Computed values

With DFT-LDA, we obtain for BaPdZn2 (R-3m) (+3.6% biaxial strain in the (0001) plane, other dimensions held) a density of states within about 0.2 eV of the Fermi level of 0.582 states/eV per atom, a mean Fermi velocity of 5.098 10⁵ m/s, an energy relative to the unstrained cell of 30.51 meV/atom and a mean in-plane stress, positive in tension of 5.663 GPa. With DFT-LDA, we obtain for BaSrCu$_2$Ga$_2$ (P$\bar{3}$m1, no. 164) a density of states within about 0.2 eV of the Fermi level of 0.836 states/eV per atom. Calculations on NaKInGaF$_6$ (F$\bar{4}$3m, no. 216) (+3% shear strain between [001] and [110]) with r²SCAN+D3(BJ)-ATM yield a calculated band gap of 4.34 eV. With r2SCAN meta-GGA, we obtain for Cu$_2$HgGeS$_2$Te$_2$ (Fmm2, no. 42) (-0.8% biaxial strain in the (010) plane) a longest distance from Cu to its first shell of neighbours of 2.562 Å and a strain normal to the (010) plane of 0.527 %. With r2SCAN meta-GGA, we obtain for Cu$_2$AlBS$_4$ (I$\bar{4}$, no. 82) a lattice constant a of 5.122 Å, a lattice constant c of 9.851 Å, a density of 3.767 g/cm³ and a mean distance to the nearest neighbour of 2.073 Å. In the lab, TeO2 (alpha-TeO2 (paratellurite), P41212) shows a smallest direct gap of 3.79 eV (powder, diffuse reflectance spectroscopy). Calculations on TeO$_2$ (P2$_1$2$_1$2$_1$, no. 19) with revTPSS yield a calculated smallest direct gap of 3.321 eV. Calculations on Ca$_2$TaN$_3$ (C2/c, no. 15) with HSEsol yield a calculated smallest direct gap of 2.748 eV, a hole mass (harmonic mean over directions) of 0.526 m_e, a shear modulus (Hill average) of 59.25 GPa, a Young's modulus (Hill average) of 155.0 GPa, a Poisson's ratio (Hill average) of 0.308 and a longitudinal speed of sound in a polycrystal of 6.173 km/s. With r2SCAN meta-GGA, we obtain for AuNi$_2$Zn (I$\bar{4}$m2, no. 119) a density of states within about 0.2 eV of the Fermi level of 1.039 states/eV per atom and a mean Fermi velocity of 2.449 10⁵ m/s. Calculations on Be2Cd2Se3Te (Pm) with SG4 yield a volume of 23.4 Å³/atom. With HSE06 hybrid DFT, we obtain for SnPb2CGe2 (I-4m2) (+3.6% shear strain between [001] and [110]) (remark: without LO-TO splitting) a highest zone-center phonon of 434 cm-1. With DFT (PBEsol), we obtain for CsZnAs (P6$_3$/mmc, no. 194) (remark: without LO-TO splitting) a highest zone-center phonon of 235 cm-1. With r2SCAN meta-GGA, we obtain for CrAlGa$_3$ (R$\bar{3}$m, no. 166) a volume of 17.7 Å³/atom. Calculations on Sc2HfZnN (P4/mmm) with N12 yield a density of states within about 0.2 eV of the Fermi level of 0.374 states/eV per atom. With PET-MAD-S 1.6 (machine-learned potential), we obtain for NaLiHgF6 (P312) a volume of 13.3 Å³/atom. With DFT (PBEsol), we obtain for BeZnSi$_2$SbP$_3$ (P1, no. 1) a longitudinal speed of sound in a polycrystal of 6.465 km/s, a transverse speed of sound in a polycrystal of 3.803 km/s and an elastic Debye temperature of 467.8 K. Calculations on CoPt$_2$NiAl$_4$ (Cmmm, no. 65) with r2SCAN meta-GGA yield a volume of 12.9 Å³/atom.